Calculated properties

* zinc-blende GaN, -0.75% biaxial strain parallel to (001): GFN1-xTB (tight binding) atomic volume 13 Å^3/atom; vs experimental value: unstrained GaN (P63mc): volume 11.52 Å³/atom (diffraction)
* In5GaSe6, 2D slab, biaxial strain ε∥ = +2.4%: PBE strain energy 7.078 meV atom⁻¹, average in-plane stress (tensile positive) 1.454 N/m
* HfZr5N6 [C2/m], +1.5% biaxial strain parallel to (010): PBEsol atomic volume 12 Å^3/atom
* AgCu2In [Pm]: AM05 D(E) averaged from about 0.2 eV below to about 0.2 eV above EF 0.324 states/eV per atom
* PX-phase PbTiO3, -1% uniaxial strain parallel to [001]: r2SCAN calculated smallest direct gap 2.814 eV
* Mg2TiGeO6 [R3], -2% biaxial strain parallel to (0001): PBE (remark: doubtful: the differences between the cells may be largely numerical noise or rounding) conduction-band effective mass 1.52 m_e
* WMo3S8, sheet, +3% uniaxial strain along a shortest lattice vector: Stillinger-Weber (force field) strain energy 7.799 meV atom⁻¹, σ2D (uniaxial, tensile positive) 2.900 N/m
* GaZrTaO6 [P42nm], pressurized to 7.5 GPa: PBE a-axis length 4.706 Å, unit cell dimension c 9.300 Å, density ρ 7.060 g/cc, average nearest-neighbor distance ⟨dNN⟩ 1.994 Å, avg. NN distance at the Zr site (6 neighbors) 2.088 Å
* PdNiGeSi [Pm]: r2SCAN formation enthalpy -0.4 eV/atom
* ordered In0.5Al0.5P [P-4m2], +1.6% (001) biaxial strain, out-of-plane dimension fixed: PET-MAD-S 1.6 (machine-learned potential) lowest optical phonon frequency at Γ (imaginary shown as negative) 107.8 cm^-1
* Li4BN2Cl [P4/mmm]: PBEsol (remark: doubtful) mh* (harmonic average over directions) 1.749 m_e
* YAl2BN4 [Pm]: PET-OMAD-S (machine-learned potential) formation enthalpy -1.1 eV/atom
* Y3In2N5 [R-3m]: PBE atomic volume 14 Å^3/atom
* ZnTiPt2 [Fm-3m]: PBEsol atomic volume 15 Å^3/atom
* MgGeN2 [P3m1]: LDA B0 144 GPa
* InAlO3 [P63/mmc], +0.75% biaxial strain in the (0001) plane: LAK atomic volume 11 Å^3/atom
* LiCuS [P63/mmc], +2% biaxial strain parallel to (0001): HSE06 calculated VBM–CBM gap 1.6 eV; vs experimental value: LiCuS (phase not stated): optical gap 2.0 eV (assuming indirect transition, sputtered film, optical transmission and reflection)
* ordered Ge0.5Si0.5O2 [C2221], uniaxial [001] strain of +2%, laterally clamped: PBEsol lowest optical phonon frequency at Γ (imaginary shown as negative) 62.07 cm^-1, average high-frequency dielectric constant 2.552, direction-averaged n(0) 1.597
* CaH2O2 [P-3m1], +1.5% biaxial strain parallel to (0001): PBE+D3(BJ) ε(0) 10
* MoZr5N6 [P-6m2]: optB88-vdW D(E) averaged from about 0.4 eV below to about 0.4 eV above EF 0.427 states/eV per atom
* orthorhombic MgSiN2 [Pna21]: revPBE atomic volume 11 Å^3/atom
* marcasite-type FeP2 [Pnnm], +1.5% biaxial strain parallel to (001): PBEsol mean in-plane stress σ∥ (positive = tensile) 7.618 GPa
* TiSnS3Se [P3m1]: PET-OMat-S+D3(BJ) (machine-learned potential) atomic volume 21 Å^3/atom
* SrTiO3 [P4mm]: GW (G0W0 from LDA) calculated VBM–CBM gap 3.4 eV; vs experimental value: SrTiO3 (cubic perovskite, Pm-3m): band gap 3.2 eV
* Ba2AuSbS4 [Pmmm], pressurized to 1 GPa: PBE (remark: doubtful: it relaxed to a cell whose proportions differ from the given one's by over 8%) D(E) averaged from about 0.2 eV below to about 0.2 eV above EF 0.121 states/eV per atom
* KLaSn2O6 [P4/mmm]: SevenNet-l3i5 (machine-learned potential) (remark: without LO-TO splitting) maximum zone-center phonon frequency (no LO-TO splitting) 686 cm^-1
* TaTe4 [P4/mcc]: SCAN formation enthalpy -0.3 eV/atom
* fluorite-type MgF2: PBEsol atomic volume 10 Å^3/atom; vs experimental value: MgF2 (P42/mnm): volume 10.88 Å³/atom (diffraction)
* stannite Cu2CdSiTe4 [I-42m], +2.4% uniaxial strain parallel to [110]: PBEsol atomic volume 28 Å^3/atom
* Mo2SSe3 [Imm2], -1% biaxial strain in the (010) plane: LDA (remark: doubtful) conduction-band effective mass 0.49 m_e
* Sr2ZrSi2O8 [P4bm]: SevenNet-l3i5 (machine-learned potential) formation enthalpy -3.0 eV/atom
* Mo3SnTe8, 2D slab: r2SCAN+rVV10 (remark: doubtful) workfunction 4.7 eV